First-principles data

Ni-Cu-Al compound Ni2Cu3Al5 (P4/mmm) by SevenNet-l3i5 (machine-learned potential) (remark: doubtful: it relaxed to a cell whose proportions differ from the given one's by over 8%) -> formation energy from the elements -0.4 eV per atom
Al5Ga3Te4Se4, sheet by GLLB-SC -> theoretical lowest direct band-gap energy E_dir 2.133 eV
CrPCl, sheet, +1% uniaxial strain in its plane, at right angles to a shortest lattice vector by HSEsol -> theoretical bandgap 1.7 eV
Al3P2As (P3m1), -0.75% uniaxial deformation along [1-100] by PET-OMAD-S (machine-learned potential) -> ΔE vs. the undeformed cell 0.394 meV per atom, uniaxial tensile stress (negative in compression) -0.793 GPa
Cd3Se2Te (Cmc21), -3.6% uniaxial strain along [100], other dimensions held by bond-order (force field) -> ΔE vs. the undeformed cell 6.890 meV per atom, uniaxial tensile stress (negative in compression) -2.451 GPa
LaPb2TaO6 (C2/m), -1.2% biaxial strain in the (001) plane by GGA-PBEsol -> volume 15 Å^3/atom
Co-Pt-Cu compound Co3Pt2Cu3 (P-4m2) by GGA-PBEsol -> DOS near E_F (about ±0.2 eV) 1.113 states/eV per atom, DOS spin polarization near E_F -65.43 %, largest on-site spin moment 1.769 μB
WMoSi4 (tungsten molybdenum silicide) (P4/mmm), +2% uniaxial deformation along [110] by GGA-PBEsol -> volume 14 Å^3/atom
PbFeO2 (lead iron oxide) (P4/mmm) by GGA-PBEsol -> density ρ 8.917 g/cm3, average nearest-neighbor distance 2.380 angstrom, unit-cell parameter a 3.398 angstrom, length of lattice vector c 4.760 angstrom, average nearest-neighbor distance at the 6-coordinate Pb site 2.395 angstrom
Ga3AlO6 (gallium aluminum oxide) (Cm) by PBE+D3 -> electron effective mass 0.26 m0
NiBrI (R3m), (0001) in-plane biaxial strain of +1.5% by GGA-PBE -> largest on-site spin moment 1.259 μB
SnSiO4 (Pc), (001) in-plane biaxial strain of +2% by r²SCAN -> distance from Sn to its farthest first-shell neighbor 2.165 angstrom, ε_⊥ (normal to the (001) plane) -0.742 %
HfPtS4 (hafnium platinum sulfide) (P2/m), +0.8% uniaxial deformation along [001] by PBE+D3(BJ) -> unit-cell parameter a 5.606 angstrom, cell length b 3.592 angstrom, length of lattice vector c 5.930 angstrom, density ρ 6.982 g/cm3, average nearest-neighbor distance 2.447 angstrom, min. Pt–1NN distance 2.418 angstrom
KAgO (potassium silver oxide) (F-43m) by WC -> volume 18 Å^3/atom; vs expt.: KAgO (I-4m2): volume = 22.20 Å³/atom (diffraction)
Nb-Mo-Ir-Pt compound Nb2Mo4IrPt (Pm), +1.6% uniaxial deformation along [010] by PW91 -> DOS near E_F (about ±0.2 eV) 1.192 states/eV per atom, ΔE vs. the undeformed cell 4.958 meV per atom, uniaxial tensile stress (negative in compression) 5.979 GPa
CaPbHf2O6 (calcium lead hafnium oxide) (Amm2) by GGA-PBE (remark: doubtful: it includes the strain energy of another functional's geometry) -> structural energy difference relative to the P4/mmm form -31.84 meV per atom
Ge2N2O (Cmc21) by r²SCAN -> theoretical bandgap 3.1 eV
Mo2SSe3 (Imm2), (010) plane strained biaxially by +2%, remaining dimensions unchanged by r2SCAN+D3(BJ) -> average nearest-neighbor distance 2.498 angstrom, min. S–1NN distance 2.418 angstrom, distance from S to its farthest first-shell neighbor 2.433 angstrom
fluorite-type CoSi2 (Fm-3m) by SevenNet-l3i5 (machine-learned potential) -> VRH shear modulus G 32.97 GPa, Young's modulus (Voigt–Reuss–Hill average) 93.29 GPa, C11 202.6 GPa, C12 171.6 GPa, C44 54.31 GPa; vs expt.: Young's modulus = 160 GPa, C11 = 225 GPa (single crystal, 298 K, ultrasonic), C12 = 138 GPa (single crystal, 298 K, ultrasonic), C44 = 84 GPa (single crystal, 298 K, ultrasonic)
SiSSe (P3m1) by r2SCAN+D3(BJ) -> theoretical bandgap 1.0 eV
Pt2NI (P-4m2) by GGA-PBEsol (remark: doubtful) -> length of lattice vector c 6.536 angstrom
CaZn2P2 (calcium zinc phosphide) (P-3m1) by PBEsol0 -> theoretical bandgap 2.1 eV
SiO2 (Ima2) by HSEsol -> theoretical bandgap 7.5 eV; vs expt.: SiO2 (quartz, P3121): band gap = 9.0 eV (approximate)
PbCdSSe (P4/mmm) by PET-OMat-S (machine-learned potential) -> C44 18.69 GPa, ν_H 0.285, v_L (polycrystal) 3.549 km/s, shear sound speed (polycrystalline) 1.946 km/s, elastic Debye temperature θ_D 218.8 K
Y6Cr2PtAu9 (R-3) by GGA-PBE -> magnetic moment per atom 0.4 Bohr magnetons per atom
ZrMoTe4 (zirconium molybdenum telluride) (P-6m2) by rVV10 -> volume 29 Å^3/atom
InS (indium sulfide) (I4/mcm) by PET-OMAD-S (machine-learned potential) (remark: without LO-TO splitting) -> highest Γ-point phonon frequency 330 cm-1; vs expt.: InS (Pnnm): highest zone-centre phonon = 317.6 cm⁻¹ (single crystal, 300 K, Raman scattering)
Fe-Co-Ni compound FeCoNi (I4mm), at 4 GPa by GGA-PBE -> magnetic moment per atom 1.6 Bohr magnetons per atom; vs expt.: Fe0.3333Co0.3333Ni0.3333 (alloy, Fm-3m) at ambient pressure: saturation moment per atom = 1.7 μB (5 K, SQUID magnetometry)
Li5Cl4Br (I4/mmm) by GGA-PBEsol -> density ρ 2.503 g/cm3, average nearest-neighbor distance 2.505 angstrom, unit-cell parameter a 3.642 angstrom, length of lattice vector c 25.66 angstrom, average nearest-neighbor distance at the 6-coordinate Li site 2.572 angstrom
W3MoS2Se6 (P3m1) by LDA (remark: doubtful: it includes the strain energy of another functional's geometry) -> formation energy from the elements -0.7 eV per atom
W2MoO9 (tungsten molybdenum oxide) (Cmmm), +1.5% uniaxial deformation along [001] by HSE06@PBE -> theoretical lowest direct band-gap energy E_dir 2.630 eV
Pb2Sn2S3Se (R3m) by r²SCAN -> theoretical lowest direct band-gap energy E_dir 0.206 eV